Simulation summary

GaBN<sub>2</sub> (space group P-4m2, tetragonal) by PET-OMAD-S (machine-learned potential) (remark: without LO-TO splitting) -> ω<sub>max</sub>(Γ) 920 cm-1
LiH (space group Fm-3m), -0.8% uniaxial strain along [111] by PBEsol+D3(BJ) (remark: without LO-TO splitting) -> ω<sub>max</sub>(Γ) 708 cm-1; vs lab value: unstrained LiH (Fm-3m): highest zone-centre phonon = 592.4 cm⁻¹
zinc-blende InP (space group F-43m, cubic) by GGA-PBEsol (remark: without LO-TO splitting) -> ω<sub>max</sub>(Γ) 296 cm-1; vs lab value: highest zone-centre phonon = 308.2 cm⁻¹ (zincblende, 4.2 K, quoted from earlier work)
SiGe3 (space group P-6m2) by MACE-MPA-0 (machine-learned potential) (remark: without LO-TO splitting) -> ω<sub>max</sub>(Γ) 392 cm-1
YNi3 (space group Pm-3m) by PET-OMat-S (machine-learned potential) (remark: without LO-TO splitting) -> ω<sub>max</sub>(Γ) 232 cm-1
GaAlAsSb (space group R3m, rhombohedral) by DFT-LDA (remark: without LO-TO splitting) -> ω<sub>max</sub>(Γ) 330 cm-1
α-MoTe<sub>2</sub> by rev-vdW-DF2 (remark: without LO-TO splitting) -> ω<sub>max</sub>(Γ) 285 cm-1; vs lab value: highest zone-centre phonon = 290 cm⁻¹ (micro-Raman)
rock-salt SnSb, +1% uniaxial strain along [001], other dimensions held by GGA-PBEsol (remark: without LO-TO splitting) -> ω<sub>max</sub>(Γ) 90 cm-1